Simulation summary

r2SCAN predicts that a sheet of Cd2SSe (remark: without LO-TO splitting) has a highest-frequency Γ mode without LO–TO splitting of 232 cm^-1. PBE gives ZnCo3C (space group Pm-3m) (on the lattice of MgCo3C) a DOS within ~0.2 eV of E_F of 0.765 states/eV per atom, a spin polarisation in the vicinity of the Fermi level of -58.52 %, a largest atomic spin magnetic moment of 0.409 μB, an intraband plasma frequency ω_p (isotropic average) of 2.864 eV and a direction-averaged resistivity scaling figure of merit (ρ_0λ) of 14.29 10⁻¹⁶ Ω m². PBE+D3(BJ) predicts that SnZrS4 (space group P-3m1) (in the TiSnS4 lattice) has a computed minimum direct band gap of 1.256 eV. LDA gives Sn (space group Pm-3m) an atomic volume of 27.0 Å³ per atom. In experiments on Sn (I41/amd), the volume is 27.06 Å³/atom (298 K, diffraction). GFN1-xTB (tight binding) gives wurtzite gallium nitride (at p = 7.5 GPa) (remark: without LO-TO splitting) a highest-frequency Γ mode without LO–TO splitting of 510 cm^-1. Measurements on GaN (P63mc) at ambient pressure find a highest zone-centre phonon of 692 cm⁻¹ (300 K, inelastic x-ray scattering). PBE+D3(BJ) gives HgCdSe2 (space group P-4m2) a computed energy gap of 0.00 eV. r2SCAN predicts that SnMoZr2Te8 (space group P2/m) has a DOS within ~0.4 eV of E_F of 0.445 states/eV per atom, a spin polarisation in the vicinity of the Fermi level of 24.70 % and a largest atomic spin magnetic moment of 1.768 μB. vdW-DF gives SnNiBaTe4 (space group I-4) (-0.75% biaxial strain parallel to (001)) a computed energy gap of 0.00 eV. GLLB-SC predicts that Al2GaInO6 (space group Cm) has a CBM effective mass of 0.36 m₀. PBE predicts that ZrHfC2 (space group R-3m) ([1-100]–[0001] shear strain: +3%) has a DOS within ~0.2 eV of E_F of 0.146 states/eV per atom, an elastic strain energy of 6.599 meV per atom and a shear stress τ of 5.548 GPa. revTPSS gives Cu2Te (space group I41/amd) (remark: doubtful: it includes the strain energy of another functional's geometry) a ΔE (vs. Fm-3m phase) of 86.42 meV per atom. PBEsol gives In3AsSb2 (space group I-4m2) (-0.75% biaxial strain parallel to (100)) an elastic strain energy of 0.968 meV per atom and a mean in-plane stress σ_∥ (positive = tensile) of -0.650 GPa. SevenNet-0 (machine-learned potential) gives Ag2RbI3 (space group Cmcm) a ΔE_f of -0.80 eV/atom. PBE gives ReW3O12 (space group Pmm2) (remark: doubtful: it includes the strain energy of another functional's geometry) a ΔE_f of -1.97 eV/atom. r2SCAN gives TiZrN2 (space group Cmmm) (+0.5% biaxial strain parallel to (010)) an a of 8.922 angstrom, a lattice constant b of 12.48 angstrom, a c-axis length of 3.143 angstrom, a theoretical density of 6.342 g/cc, an average distance from each atom to its closest neighbor of 2.169 angstrom and a distance from titanium to the closest atom in its first coordination shell of 2.115 angstrom. MACE-MPA-0 (machine-learned potential) gives NbZrSn2O6 (space group R3m) a Voigt–Reuss–Hill shear modulus of 25.54 GPa, a modulus of elasticity (Hill average) of 70.25 GPa, an elastic constant C11 of 160.5 GPa, an elastic constant C12 of 91.40 GPa, an elastic constant C13 of 63.12 GPa and an elastic constant C33 of 114.0 GPa.